hexagonal MoN (space group No. 194)
functional: DFT (PBEsol)
length of lattice vector a: 2.830 Å
length of lattice vector c: 11.29 Å
density: 9.327 g cm⁻³
average nearest-neighbour interatomic distance: 2.145 Å
mean Mo–neighbor distance (6 nearest neighbors): 2.159 Å
experiment: MoN (hexagonal): density = 9.2 g/cm³ (298 K)

BiSbSeTe₂, 2D form, 2L, θ = 180°, Te atop Sb
functional: PBE+D3(BJ)
length of lattice vector a: 4.219 Å
average nearest-neighbour interatomic distance: 3.011 Å
z_max − z_min of the atomic positions: 17.23 Å
center-to-center interlayer distance: 10.05 Å

A15 Mo₃Pt (space group No. 223)
functional: DFT (PBE)
length of lattice vector a: 5.009 Å
density: 12.76 g cm⁻³
average nearest-neighbour interatomic distance: 2.579 Å
mean Pt–neighbor distance (12 nearest neighbors): 2.800 Å
experiment: a = 4.987 Å (diffraction)

tetragonal WSi₂ (space group No. 139)
functional: DFT-LDA
length of lattice vector a: 3.185 Å
length of lattice vector c: 7.772 Å
density: 10.11 g cm⁻³
average nearest-neighbour interatomic distance: 2.578 Å
mean Si–neighbor distance (10 nearest neighbors): 2.598 Å
experiment: a = 3.211 Å (tetragonal), density = 9.857 g/cm³ (tetragonal)

GeSb₂Se₄, 2D form, bilayer, one layer rotated by 180°, Se over deeper-lying Se
functional: rev-vdW-DF2
length of lattice vector a: 3.997 Å
average nearest-neighbour interatomic distance: 2.787 Å
z_max − z_min of the atomic positions: 23.78 Å
center-to-center interlayer distance: 13.29 Å

CdCl2, sheet
functional: PBE+D3(BJ)
length of lattice vector a: 3.834 Å
average nearest-neighbour interatomic distance: 2.652 Å
z_max − z_min of the atomic positions: 2.920 Å

HfSTe, 2D form
functional: PBE+D3(BJ)
length of lattice vector a: 3.758 Å
average nearest-neighbour interatomic distance: 2.655 Å
z_max − z_min of the atomic positions: 3.225 Å

tetragonal LiBiS₂ (space group No. 123)
functional: r2SCAN meta-GGA
length of lattice vector a: 3.982 Å
length of lattice vector c: 5.425 Å
density: 5.405 g cm⁻³
average nearest-neighbour interatomic distance: 2.712 Å
mean Bi–neighbor distance (6 nearest neighbors): 2.781 Å